Computed values

With LDA, we obtain for Al substituting for Si in Li2SiO3 [Cmc21] (1 in 6) a theoretical max. energy gap near E_F of 5.061 eV and a theoretical occupied-unoccupied gap of 0.000 eV.
Calculations on Sn2Pb19S15Se6 [Cm] (far pair) with r²SCAN yield a theoretical max. energy gap near E_F of 0.378 eV and a theoretical occupied-unoccupied gap of 0.378 eV.
Calculations on Bi2OS2 [P4/nmm] with vdW-DF3-opt1 yield a theoretical max. energy gap near E_F of 0.970 eV and a theoretical occupied-unoccupied gap of 0.970 eV. In the lab, Bi2OS2 (P4/nmm) shows a band gap of 0.99 eV (tetragonal layered, CeOBiS2 type, powder, diffuse reflectance).
Calculations on ordered Ga0.875Al0.125Te0.25Se0.75 [P3m1, #156] with DD-RSH-CAM yield a theoretical max. energy gap near E_F of 1.713 eV and a theoretical occupied-unoccupied gap of 1.713 eV.
Calculations on a Cd-on-Sc substitution in ordered Sc0.25In0.5Al0.25N [Amm2, #38] (sublattice concentration 1/4) with GGA-PBEsol yield a theoretical max. energy gap near E_F of 0.816 eV and a theoretical occupied-unoccupied gap of 0.100 eV.
With HISS, we obtain for Gd2ZnO4 [C2/m] a theoretical max. energy gap near E_F of 5.282 eV, a theoretical occupied-unoccupied gap of 5.282 eV and a highest spin moment of any atom of 6.923 Bohr magnetons.
Calculations on a Ru-on-Mg substitution in layered hexagonal MgMoN2 (sublattice concentration 1/8) with HSE yield a theoretical max. energy gap near E_F of 1.306 eV and a theoretical occupied-unoccupied gap of 1.306 eV.
With GGA-PBEsol, we obtain for alpha-V2O5 [Pmmn] a theoretical max. energy gap near E_F of 1.647 eV and a theoretical occupied-unoccupied gap of 1.647 eV. Measurements on it find an optical gap of 2.2 eV (orthorhombic, single crystal, optical absorption edge).
With HSE, we obtain for ScAl2N3 [P3m1, #156] a theoretical max. energy gap near E_F of 4.220 eV and a theoretical occupied-unoccupied gap of 4.220 eV.
Calculations on Zn3SSe2 [Cm, #8] with HSE yield a theoretical max. energy gap near E_F of 2.531 eV and a theoretical occupied-unoccupied gap of 2.531 eV.
Calculations on scandium aluminate perovskite with HISS yield a theoretical max. energy gap near E_F of 7.578 eV and a theoretical occupied-unoccupied gap of 7.578 eV.
Calculations on a Ru-on-Si substitution in chalcopyrite-type zinc silicon phosphide (6.25% Ru doping) with N12 yield a theoretical max. energy gap near E_F of 0.969 eV and a theoretical occupied-unoccupied gap of 0.969 eV. In the lab, undoped ZnSiP2 (chalcopyrite, I-42d) shows a band gap of 2.17 eV.
With HSE, we obtain for a Hf-on-Y substitution in YCuO3 [Pnma, #62] (sublattice concentration 1/8) a theoretical max. energy gap near E_F of 0.833 eV, a theoretical occupied-unoccupied gap of 0.415 eV, a M_tot per cell of 1 Bohr magnetons and a highest spin moment of any atom of 0.408 Bohr magnetons.
Calculations on a neutral P-on-Al antisite (next to 1 As and 3 P) in GaAl3P3As [Amm2] (32-atom cell) with HSE yield a theoretical max. energy gap near E_F of 0.780 eV and a theoretical occupied-unoccupied gap of 0.312 eV.
With HSE, we obtain for glaserite-type Rb1.5Na0.5RuO4 a theoretical max. energy gap near E_F of 2.440 eV, a theoretical occupied-unoccupied gap of 2.440 eV and a highest spin moment of any atom of 0.934 Bohr magnetons.
With HSEsol, we obtain for a neutral O-site vacancy (4-fold site) in BaMnS2O8 [R-3, #148] (periodic cell with 36 atoms) a theoretical max. energy gap near E_F of 5.773 eV, a theoretical occupied-unoccupied gap of 5.773 eV, a M_tot per cell of 15 Bohr magnetons and a highest spin moment of any atom of 4.486 Bohr magnetons.
Calculations on chalcopyrite ZnSnP2 [I-42d] with HSEsol yield a theoretical max. energy gap near E_F of 1.613 eV and a theoretical occupied-unoccupied gap of 1.613 eV. As measured, it has a band gap of 1.45 eV (298 K).
With rev-vdW-DF2, we obtain for Mo substituting for W (next to 6 S) in WSSe [P-6m2] (1 in 8) a theoretical max. energy gap near E_F of 0.769 eV and a theoretical occupied-unoccupied gap of 0.769 eV. In experiments on WSSe (P3m1), the optical gap is 1.9 eV (film, 1 layer, 0 K, photoluminescence).
Calculations on a Zn-on-Sc substitution in wolframite-type scandium tantalate (sublattice concentration 1/4) with r²SCAN yield a theoretical max. energy gap near E_F of 4.437 eV and a theoretical occupied-unoccupied gap of 0.000 eV.
With LC-ωPBE, we obtain for ScSbO4 [C2/c, #15] a theoretical max. energy gap near E_F of 10.34 eV and a theoretical occupied-unoccupied gap of 10.34 eV.
With HSE12s, we obtain for a Ge-on-Mo substitution in molybdenum(VI) oxide-II [P2_1/m, #11] (sublattice concentration 1/8) a theoretical max. energy gap near E_F of 2.959 eV, a theoretical occupied-unoccupied gap of 2.959 eV, a M_tot per cell of 2 Bohr magnetons and a highest spin moment of any atom of 1.064 Bohr magnetons. Experimentally, undoped MoO3 (Pnma) has a band gap of 2.9 eV (crystalline).
With DD-RSH-CAM, we obtain for RbSnCl3 (rubidium tin trichloride) [R-3, #148] a theoretical max. energy gap near E_F of 6.314 eV and a theoretical occupied-unoccupied gap of 6.314 eV.
With r2SCAN+rVV10, we obtain for a neutral S interstitial in MnGa2S2Se2 [P1] (35-atom cell) a theoretical max. energy gap near E_F of 1.457 eV and a theoretical occupied-unoccupied gap of 1.457 eV.
Calculations on Mg2Cd2STe3 [C2] with GW (G0W0 from r2SCAN) yield a theoretical max. energy gap near E_F of 2.455 eV and a theoretical occupied-unoccupied gap of 2.455 eV.
Calculations on a neutral Cd-on-Hg antisite defect (site 2 of 3) in ordered Cd0.5Hg0.5Se [P3m1, #156] (periodic cell with 36 atoms) with LC-ωPBE+SOC yield a theoretical max. energy gap near E_F of 4.819 eV and a theoretical occupied-unoccupied gap of 4.819 eV.
With EV93, we obtain for O substituting for N (site 1 of 7) in Ga4Al3N7 [R3m] (4.76% O) a theoretical max. energy gap near E_F of 2.082 eV and a theoretical occupied-unoccupied gap of 0.000 eV.
With HISS, we obtain for a Pt-on-Pb substitution in plattnerite (lead dioxide) (sublattice concentration 1/8) (remark: doubtful: the cell isn't fully relaxed) a theoretical max. energy gap near E_F of 1.456 eV and a theoretical occupied-unoccupied gap of 1.456 eV. Experimentally, undoped PbO2 (β, P42/mnm) has an optical gap of 1.7 eV.
With DD-r2SCANH, we obtain for a C-on-N substitution in tetragonal ADA (H6AsNO4) (sublattice concentration 1/4) (remark: doubtful: the cell's symmetry or starting geometry may have kept it from a lower structure) a theoretical max. energy gap near E_F of 5.852 eV, a theoretical occupied-unoccupied gap of 0.000 eV and a highest spin moment of any atom of 0.242 Bohr magnetons.
Calculations on InGaN2 [Amm2] with HISS yield a theoretical max. energy gap near E_F of 2.172 eV and a theoretical occupied-unoccupied gap of 2.172 eV. Measurements on In0.5Ga0.5N (alloy, wurtzite, P63mc) find a band gap of 1.75 eV (film, 295 K, optical absorption).
With r²SCAN, we obtain for a Sn-on-Ag substitution (3-fold site) in Ag4TeO4S [P2_13, #198] (sublattice concentration 1/16) a theoretical max. energy gap near E_F of 1.336 eV and a theoretical occupied-unoccupied gap of 0.000 eV.
Calculations on an Ag-on-Sb substitution in tetradymite-type Sb2SeTe2 (sublattice concentration 1/14) with HSE12s (remark: doubtful: the k-mesh, or the interpolation on it, may be too coarse) yield a theoretical max. energy gap near E_F of 0.454 eV. When undoped Sb2SeTe2 (R-3m) is measured, the band gap is 0.34 eV (296 K, optical transmission).
With r2SCANh, we obtain for an Ir-on-Ru substitution (site 2 of 3) in Ca2Ru3O8 [P1, #1] (sublattice concentration 1/6) a theoretical max. energy gap near E_F of 1.141 eV, a theoretical occupied-unoccupied gap of 1.141 eV, a M_tot per cell of 5 Bohr magnetons and a highest spin moment of any atom of 1.298 Bohr magnetons.